Calculated properties

r²SCAN run on hexagonal NbRu3(0001) (space group P6_3/mmc, hexagonal), 4.3 Å thin film finished: work function = 4.62 eV
mBJ run on hexagonal BaSi4O9 (space group P-6c2, hexagonal), Se_O (3-fold site), 1 out of 18 finished: theoretical widest gap near the Fermi level = 5.546 eV, theoretical gap between filled and empty levels = 5.546 eV
GGA-PBEsol run on triclinic Mg2CoAs2O8 (space group P-1, triclinic) (remark: doubtful) finished: electron effective mass = 5.79 m_e
WC run on orthorhombic TiIr(010) (space group Cmcm, orthorhombic), 12.2 Å thin film (remark: doubtful: it includes the strain energy of another functional's geometry) finished: surface energy = 2.70 J/m2
GGA-PBEsol run on Sc4Ru3Ga (space group R-3m), neutral Sc vacancy (next to 1 Ga, 7 Ru and 6 Sc), 32-atom cell finished: density of states within about 0.4 eV of the Fermi level = 0.535 states/eV per atom
HSE06+D3 run on monoclinic Sn3GeS4Se4 (space group Pm, monoclinic) finished: theoretical smallest direct gap = 1.337 eV
optB88-vdW run on monoclinic W7MoN8 (space group P2, monoclinic) finished: density of states within about 0.4 eV of the Fermi level = 0.522 states/eV per atom
DFT-LDA run on orthorhombic CrAs2 (chromium diarsenide) (space group Cmc2_1, orthorhombic), (010) surface plane, 11.3 Å thin film (remark: doubtful: it includes the strain energy of another functional's geometry) finished: surface energy = 1.25 J/m2
GGA-PBEsol run on trigonal Ba3SrNb2O9 (space group P-3m1, trigonal) finished: volume = 15.5 Å³/atom [measured: Ba3SrNb2O9 (P63/mmc): volume 16.33 Å³/atom (diffraction)]
WC run on chalcopyrite zinc tin phosphide, Mo_Sn, 1 out of 10 finished: net spin moment of the cell = 2 μB, largest spin moment on one atom = 1.091 μB
r2SCAN+SOC run on orthorhombic Au3In5Sn(100) (space group Imm2, orthorhombic), 9.2 Å thin film (remark: doubtful: it includes the strain energy of another functional's geometry) finished: surface energy = 0.67 J/m2
r2SCAN+rVV10 run on TiVInC (space group P63mc), (11-20) surface, 6.1 Å film finished: surface energy = 2.49 J/m2
GGA-PBEsol run on Co2AlSi2 (space group P-3m1), (10-10) surface, 13.5 Å film finished: density of states within about 0.2 eV of the Fermi level = 0.407 states/eV per atom
HISS+SOC run on tetragonal TaNb2W3(110) (space group P4/mmm, tetragonal), 9.1 Å thin film finished: density of states within about 0.2 eV of the Fermi level = 0.608 states/eV per atom
HSE run on cubic LaCrF6 (space group Fm-3m, cubic), neutral Cr_La, pure-element reservoirs, 32-atom supercell finished: formation energy = 7.88 eV
r²SCAN run on NbRhNi4 (space group F-43m), Fe substituting for Rh, 1 in 4 finished: lattice constant a = 6.607 Å, mean distance from the doped site to its 16 nearest neighbours = 2.765 Å